Simulation summary

| Crystal | Symmetry | Case | Theory | Remark | Result | experimental value |
|---|---|---|---|---|---|---|
| La$_2$Ru$_2$GeSi | P4mm, tetragonal | at a pressure of 6 GPa | DFT-HSE06 | - | minimum optical phonon frequency ω$_{min}$ at the Γ point (imaginary modes negative) 106.0 cm-1 | - |
| Cd$_5$SSe$_3$Te | R3m, rhombohedral | uniaxial strain ∥ [11$\bar{2}$0]: +2.4% | DFT-r2SCAN | - | a-axis lattice constant 4.347 Å; lattice parameter c 53.17 Å; density 5.395 g/cc; mean nearest-neighbor separation 2.643 Å; shortest center-to-vertex distance in the S coordination polyhedron 2.539 Å; longest S bond length in the first coordination shell 2.630 Å | - |
| CaAuF$_5$ | P$\bar{1}$, triclinic | +1% biaxial strain parallel to (001) | DFT-r2SCAN | - | a-axis lattice constant 4.333 Å; lattice parameter c 5.926 Å; density 4.587 g/cc; mean nearest-neighbor separation 1.996 Å; shortest center-to-vertex distance in the F coordination polyhedron 1.924 Å; longest F bond length in the first coordination shell 2.166 Å | - |
| ScAlN$_2$ | P4/mmm, tetragonal | -1.2% biaxial strain parallel to (001) | DFT-HSE06 | - | ε$_⊥$ (normal to the (001) plane) 0.849 % | - |
| Ga$_8$TeSe$_7$ | P3m1, trigonal | uniaxial strain ∥ [11$\bar{2}$0]: -0.75% | r2SCAN+D3(BJ) | - | mean transverse strain ε$_{trans}$ 0.169 % | - |
| Ta3C2P | P63/mmc | on the lattice of Zr3C2P | DFT-HSE06 | - | density of states within about 0.4 eV of the Fermi energy 0.434 states/eV per atom | - |
| Mn$_2$CdGe | I4mm, tetragonal | - | DFT-PBEsol | - | C$_{13}$ 94.60 GPa; C$_{33}$ 230.3 GPa; C$_{44}$ 44.68 GPa; VRH Poisson's ratio 0.315; polycrystalline P-wave velocity 5.096 km s⁻¹; polycrystalline transverse sound velocity 2.651 km s⁻¹ | - |
| Na2HgBr2I2 | P1 | - | DFT-r2SCAN | without LO-TO splitting | highest-frequency Γ mode without LO–TO splitting 183 cm-1 | - |
| Ga4AlSb5 | I-4m2 | - | TASK | - | computed energy band gap 1.00 eV | Al0.2Ga0.8Sb (alloy, F-43m): band gap 0.94 eV (300 K, cast ingot, p-type 8.6e17 to 2.8e18 cm-3, optical) |
| Ta$_2$WRh | Fm$\bar{3}$m, cubic | - | rMS-RPBEl | - | density of states within about 0.2 eV of the Fermi energy 0.892 states/eV per atom; Fermi-surface average of v$_F$ 3.731 10⁵ m/s | - |
| sphalerite zinc selenide | - | at a pressure of 0.5 GPa | optB88-vdW | without LO-TO splitting | highest-frequency Γ mode without LO–TO splitting 198 cm-1 | ZnSe (zinc blende, F-43m) at ambient pressure: highest zone-centre phonon 205 cm⁻¹ (powder, 300 K, Raman scattering) |
| SnPt$_3$S$_8$ | P$\bar{3}$m1, trigonal | - | r2SCAN+D3(BJ) | - | computed energy band gap 0.73 eV | - |
| BaSr$_3$O$_4$ | Pm$\bar{3}$m, cubic | +1% biaxial strain parallel to (001) | DFT-r2SCAN | - | volume 18.6 A^3/atom | - |
| infinite-layer SrCuO$_2$ | P4/mmm, tetragonal | - | SOGGA | - | minimum optical phonon frequency ω$_{min}$ at the Γ point (imaginary modes negative) 148.1 cm-1 | - |
| Ti$_2$Ag | I4/mmm, tetragonal | uniaxial strain ∥ [100]: -2% | DFT-HSE06 | - | volume 17.0 A^3/atom | - |
| CsBeSb | P$\bar{6}$m2, hexagonal | - | HSEsol | - | computed energy band gap 1.23 eV | - |
| SrNi$_2$B$_2$N | I4/mmm, tetragonal | - | DFT-PBEsol | - | computed energy band gap 0.00 eV | - |
| NaRhSe$_2$ | P$\bar{3}$m1, trigonal | - | DFT-PBEsol | - | electron band mass 0.25 m0 | - |
| tin dioxide | Pbca, orthorhombic | - | SevenNet-l3i5 (machine-learned potential) | without LO-TO splitting | highest-frequency Γ mode without LO–TO splitting 655 cm-1 | SnO2 (rutile, P42/mnm): highest zone-centre phonon 779.2 cm⁻¹ (powder, Raman) |
| IrSi$_2$ | I4/mcm, tetragonal | - | DFT-PBEsol | - | minimum optical phonon frequency ω$_{min}$ at the Γ point (imaginary modes negative) 89.55 cm-1 | - |
| AgSiSb | R3m, rhombohedral | - | DFT-r2SCAN | - | hole eff. mass (directional harmonic avg.) 0.215 m0 | - |
| Ca2Sc2Si2O | I4/mmm | - | DFT-HSE06 | - | computed energy band gap 0.00 eV | - |
| strontium gallate | Pnma, orthorhombic | with the lattice vectors of SrAl$_2$O$_4$ | MACE-MPA-0 (machine-learned potential) | - | minimum optical phonon frequency ω$_{min}$ at the Γ point (imaginary modes negative) 93.30 cm-1 | - |
| AgCaScF$_6$ | P3, trigonal | - | vdW-DF2 | without LO-TO splitting | highest-frequency Γ mode without LO–TO splitting 411 cm-1 | - |
| YZnAsO | R-3m | - | DFT-HSE06 | - | computed direct band gap 1.515 eV | YZnAsO (P4/nmm): band gap 1.9 eV (optical) |
| PtAu$_3$ | C2/m, monoclinic | +2.4% biaxial strain parallel to (001) | DFT-HSE06 | - | minimum optical phonon frequency ω$_{min}$ at the Γ point (imaginary modes negative) 45.24 cm-1 | - |
| Ta2Nb2CN3 | Pmm2 | - | PET-OMat-S (machine-learned potential) | - | volume 11.2 A^3/atom | - |
| LuCu$_4$Au | F$\bar{4}$3m, cubic | - | WC | doubtful: it includes the strain energy of another functional's geometry | formation energy per atom -0.36 eV/atom | - |
| palladium ditelluride | P$\bar{3}$m1, trigonal | uniaxial strain ∥ [0001]: -2.25% | DFT-PBEsol | - | minimum optical phonon frequency ω$_{min}$ at the Γ point (imaginary modes negative) 78.88 cm-1 | - |
| CsRb2Cl3 | P-3m1 | - | DFT-HSE06 | - | computed direct band gap 6.168 eV | - |
| Ga3Al2P4As | R3m | - | GFN1-xTB (tight binding) | without LO-TO splitting | highest-frequency Γ mode without LO–TO splitting 419 cm-1 | - |
| TiBiTe$_2$ | P$\bar{6}$m2, hexagonal | - | DFT (LDA) | - | density of states within about 0.2 eV of the Fermi energy 0.693 states/eV per atom; Fermi-surface average of v$_F$ 3.952 10⁵ m/s; highest spin magnetic moment among all atomic sites 0.000 Bohr magnetons | - |